Calculated properties

ordered SnS0.25Te0.75 (space group #160), same cell size and shape as Ge4STe3 by MACE-MPA-0 (machine-learned potential) => shear modulus (Hill average) 15.80 GPa, Young's modulus (Hill average) 44.40 GPa, elastic constant C11 102.5 GPa, elastic constant C12 52.51 GPa, elastic constant C13 77.49 GPa, elastic constant C33 84.64 GPa
Cu4PbSiS4Se2 (space group Cm) by r²SCAN => density of states within about 0.4 eV of the Fermi level 0.319 states/eV per atom
Mg2Sb2O7 (space group C2/m) by r²SCAN => bulk modulus 97 GPa
Bi2Ge2S5 (space group #164) by r2SCAN+rVV10 => onset of strong absorption (10 per μm) 1.553 eV, reflectance at 589 nm 51.33 %, refractive index at 589 nm 5.294, extinction coefficient at 589 nm 1.972, refractive index at 193 nm 0.866, extinction coefficient at 193 nm 1.743
CsI6RbSn (space group #131) by GGA-PBEsol => density 4.795 g/cm³, mean distance to the nearest neighbour 3.135 Å, lattice constant a 8.170 Å, lattice constant c 11.40 Å
scheelite-type BaWO4 (space group I41/a) by GGA-PBEsol (remark: doubtful) => hole mass (harmonic mean over directions) 2.859 m_e
Hf2Mn3Mo (space group #166) by MACE-MPA-0 (machine-learned potential) => volume 15 Å³ per atom
Cu2VAlO4 (space group P-3m1) by CHGNet 0.3.0 (machine-learned potential) => elastic constant C44 14.57 GPa, Poisson's ratio (Hill average) 0.385, longitudinal speed of sound in a polycrystal 5.966 km/s, transverse speed of sound in a polycrystal 2.576 km/s, elastic Debye temperature 390.5 K
Co2NiRu3 (space group #38), +3% biaxial strain parallel to (100) by PBEsol+DMFT => largest lasting moment of a d shell in the paramagnet 0.662 μB, largest instantaneous moment of a d shell 1.628 μB, mass enhancement of the quasiparticles 1.720
GeS4Sc5Se (space group #12), +3.6% biaxial strain parallel to (010) by r²SCAN => longest distance from Se to its first shell of neighbours 2.771 Å, strain normal to the (010) plane -1.088 %
Ca2NiO4 (space group #139), collinear AFM, moments changing sign from one (101) plane to the next by HSE (remark: doubtful: the run may have ended in a false, metastable or unconverged electronic or spin state) => net magnetic moment 0.0 μB per atom
NiRu9 (space group #187), -3.6% biaxial strain parallel to (0001) by PET-OMat-S (machine-learned potential) => volume 13 Å³ per atom
CPV3 (space group #63), +1% (001) biaxial strain, out-of-plane dimension fixed by r²SCAN => computed band gap 0.0 eV
Pb3S6Te2Zn5 (space group #156), same cell size and shape as Cd3Zn5S6Te2 by HSE => computed band gap 1.2 eV
MoS6SnTa (space group #156), external pressure of 3 GPa by r2SCAN+rVV10 => change in volume -6.041 %
MoNb2O8 (space group #12) by r²SCAN => volume 14 Å³ per atom
Al3Cu4 (space group #146) by PET-MAD-S 1.6 (machine-learned potential) => formation energy -0.1 eV per atom
C3N2Ti6 (space group #12) by SevenNet-l3i5 (machine-learned potential) => shear modulus (Hill average) 138.1 GPa, Young's modulus (Hill average) 342.5 GPa, Poisson's ratio (Hill average) 0.240, longitudinal speed of sound in a polycrystal 9.113 km/s, transverse speed of sound in a polycrystal 5.330 km/s, elastic Debye temperature 793.5 K
Mg2N2Ni3Y3 (space group #166) by r²SCAN => density 5.144 g/cm³, mean distance to the nearest neighbour 2.167 Å, lattice constant a 6.583 Å, lattice constant c 26.80 Å, mean distance from the Mg site to its first shell of neighbours 2.530 Å
Au5Sn (space group #155), -3% biaxial strain parallel to (0001) by PET-OMat-S (machine-learned potential) => energy relative to the unstrained cell 11.64 meV/atom, mean in-plane stress, positive in tension -3.635 GPa
C26H12S8 (space group #2), external pressure of 1 GPa by DFT-LDA (remark: doubtful) => mean electron effective mass 2.14 electron masses
Pt2SSe (space group P-4m2) by SevenNet-0 (machine-learned potential) => formation energy -0.3 eV per atom
SnTi2V (space group #131) by r²SCAN => net magnetic moment 0.0 μB per atom
MnSb2O6 (space group P-31m) by WC => largest spin moment on one atom 4.256 μB [expt.: MnSb2O6 (trigonal chiral P321): ordered moment 4.6 μB (for Mn, 2.6 K, neutron powder diffraction)]